First-principles data

compound & symmetry & system & method & result & lab value \\
\hline
Pb3CdSeTe3 & Cm & at 2 GPa & LAK & calculated E$_{g}$ (direct) 1.399 eV & - \\
Tl2O & R-3m & - & HSE06+D3(BJ) & calculated E$_{g}$ (direct) 1.207 eV & - \\
Al2O3 & Pbcn & - & DFT (PBEsol) & calculated E$_{g}$ (direct) 5.500 eV & Al2O3 (α, R-3c): band gap 8.7 eV (single crystal) \\
cubic LaAlO$_{3}$ & Pm$\bar{3}$m, cubic & +2% (001) biaxial strain & PBEsol+D3(BJ) & calculated E$_{g}$ (direct) 3.264 eV & unstrained LaAlO3 (R-3c): band gap 5.6 eV (single crystal, optical measurement) \\
hexagonal Mg1 Se1 Sn1 Te1 & P6$_{3}$mc, hexagonal & keeping the CdSnSeTe lattice & GLLB-SC & calculated E$_{g}$ (direct) 2.083 eV & - \\
tetragonal Bi2 O1 S2 & P4/nmm, tetragonal & pressure: 2 GPa & HSE12s & calculated E$_{g}$ (direct) 1.204 eV & Bi2 O1 S2 (P4/nmm): optical gap 0.99 eV (from a Tauc plot that assumes a direct transition, at an unstated temperature, by diffuse reflectance, on a powder) \\
monoclinic Al2 S2 Se3 & Cm, monoclinic & under uniaxial strain of -1% in the [010] direction & MGGAC & calculated E$_{g}$ (direct) 2.834 eV & - \\
triclinic Se3 Sr2 & P$\bar{1}$, triclinic & - & HISS & calculated E$_{g}$ (direct) 2.307 eV & - \\
orthorhombic As1 Ga1 In1 P1 & Pmm2, orthorhombic & - & GW (G₀W₀@HSE06) & calculated E$_{g}$ (direct) 1.344 eV & - \\
rhombohedral Sb2 Sn1 Te4 & R$\bar{3}$m, rhombohedral & under uniaxial strain of -0.75% in the [1$\bar{1}$00] direction & GW (G₀W₀@r2SCAN) & calculated E$_{g}$ (direct) 0.439 eV & - \\
R-Nb$_{2}$O$_{5}$ & C2/m, monoclinic & -0.75% (100) biaxial strain & MGGAC & calculated E$_{g}$ (direct) 3.552 eV & unstrained Nb2O5 (orthorhombic, Pbam): band gap 3.5 eV \\
AgAuAl2O4 & P-6m2 & - & DFT (PBEsol) & calculated E$_{g}$ (direct) 1.791 eV & - \\
tetragonal Fe1 Ga1 O4 & I4$_{1}$md, tetragonal & - & HSE06 hybrid DFT & calculated E$_{g}$ (direct) 1.254 eV; maximum spin magnetic moment on a single atom 2.600 μB & - \\
Sn4GeSe5 & I4 & - & MS2 & calculated E$_{g}$ (direct) 0.520 eV & - \\
C4H4As8 & P21/c & - & DFT-LDA & calculated E$_{g}$ (direct) 0.645 eV & - \\
cubic perovskite BaTiO$_{3}$ & - & - & GW (G₀W₀@PBE) & calculated E$_{g}$ (direct) 3.152 eV & band gap 3.41 eV (thermal gap from high-temperature equilibrium conductivity (above 600 C), conductivity minimum vs PO2) \\
triclinic Cl2 N3 S1 Se1 V1 & P$\bar{1}$, triclinic & - & r2SCANh & calculated E$_{g}$ (direct) 1.571 eV & - \\
trigonal Al1 In1 S6 Si2 & P312, trigonal & - & rev-vdW-DF2 & calculated E$_{g}$ (direct) 2.082 eV & - \\
tetragonal O2 Te1 Y2 & I4/mmm, tetragonal & +2% (110) biaxial strain & rSCAN & calculated E$_{g}$ (direct) 2.581 eV & - \\
orthorhombic I3 Pb1 Tl1 & Cmcm, orthorhombic & - & LAK & calculated E$_{g}$ (direct) 2.633 eV & band gap 2.3 eV \\
Rb2Ag2HfSe4 & C222 & on the lattice of Rb2Ag2HfS4 & HSE06 hybrid DFT & calculated E$_{g}$ (direct) 3.056 eV & - \\
Li2AgAsSeS3 & Cm & +2.4% biaxial strain in the (100) plane & r2SCAN meta-GGA & calculated E$_{g}$ (direct) 1.876 eV & - \\
monoclinic Ag1 Cd2 In1 Se4 & Cm, monoclinic & - & HSE06 hybrid DFT & calculated E$_{g}$ (direct) 0.741 eV & - \\
orthorhombic Ag1 Br2 Cl2 Li1 Tl2 & Pmm2, orthorhombic & - & HSE06 hybrid DFT & calculated E$_{g}$ (direct) 3.479 eV; median photon energy of the optical transitions 7.119 eV & - \\
orthorhombic Bi1 Cd1 P1 Sr2 & Cmc2$_{1}$, orthorhombic & keeping the Ca$_{2}$CdPBi lattice & HSE06 hybrid DFT & calculated E$_{g}$ (direct) 0.777 eV; median photon energy of the optical transitions 3.821 eV & - \\
monoclinic C$_{2}$H$_{6}$Cd & P2$_{1}$/c, monoclinic & - & M08-SO & calculated E$_{g}$ (direct) 6.887 eV & - \\
monoclinic Hf1 Se3 & P2$_{1}$/m, monoclinic & under uniaxial strain of -1.5% in the [010] direction & HSE06+D3 & calculated E$_{g}$ (direct) 1.209 eV; E$_{strain}$ 2.340 meV per atom; σ$_{uniaxial}$ (tensile > 0) -2.070 GPa & - \\
monoclinic Ba8 H8 Se1 Te3 & C2/m, monoclinic & - & HSE06 hybrid DFT & calculated E$_{g}$ (direct) 2.494 eV & - \\
rhombohedral Hg3 S5 Zn2 & R3m, rhombohedral & -1% (11$\bar{2}$0) biaxial strain & HSE06 hybrid DFT & calculated E$_{g}$ (direct) 1.029 eV; E$_{strain}$ 1.665 meV per atom; average in-plane stress (tensile positive) -1.071 GPa & - \\
orthorhombic C2 N2 Te3 & Pnma, orthorhombic & (100)-plane biaxial strain: +3.6%, cell clamped out of plane & HSE06+D3(BJ) & calculated E$_{g}$ (direct) 2.441 eV & - \\
cubic Hf1 Na1 Nb1 O6 Sr1 & F$\bar{4}$3m, cubic & - & HSE06 hybrid DFT & calculated E$_{g}$ (direct) 4.008 eV & - \\
orthorhombic C$_{5}$H$_{5}$NO$_{3}$ & Pnma, orthorhombic & pressure: 4 GPa & HSE06+D3(BJ) & calculated E$_{g}$ (direct) 4.722 eV & - \\